| Formula | Space group | Case | measured | Method | Remark | Result |
|---|---|---|---|---|---|---|
| BaSrMn$_2$Sn$_2$Sb$_2$ | Amm2 | - | - | MACE-MPA-0 (machine-learned potential) | - | isotropic aggregate V$_S$ 1.655 km s⁻¹; θ$_D$ from elastic constants 181.6 K |
| CuRhS$_2$ | R-3m | - | - | DFT-PBEsol | without LO-TO splitting | highest optical phonon frequency at Γ 441 cm^-1 |
| Ag$_2$InGaTe$_4$ | I-4 | P = 2 GPa | AgGa0.5In0.5Te2 (alloy, I-42d): band gap 1.12 eV (film, 295 K, optical absorption edge) | GW (G₀W₀@HSE06) | - | calculated minimum direct band gap 1.475 eV |
| Sc$_2$CSe | P6$_3$/mmc | - | - | r2SCAN+D3(BJ)-ATM+SOC | - | N(E) within ~0.2 eV of E$_F$ 0.061 states/eV per atom |
| Hf$_2$AlSi$_2$ | Immm | biaxially strained by +0.8% in the (010) plane | - | DFT-r2SCAN | - | cell length a 3.876 Å; b-axis length 5.517 Å; lattice parameter c 7.817 Å; D$_{calc}$ 8.744 g/cm^3; mean distance to the closest neighbouring atom 2.557 Å; minimum first-shell distance around Hf 2.775 Å |
| LaZnGa | P63/mmc | - | - | MS2 | - | N(E) within ~0.2 eV of E$_F$ 0.698 states/eV per atom |
| Si$_3$GeO$_8$ | Cc | - | - | DFT-PBEsol | - | maximum zone-centre phonon frequency ω$_{max}$ of the modelled cell 1157 cm^-1; SiO$_2$–GeO$_2$ mixing energy (C2/c endmembers as reference) 7.497 meV atom⁻¹ |
| RhCoP | F-43m | - | - | DFT-PBEsol | - | E$_f$ -0.69 eV/atom |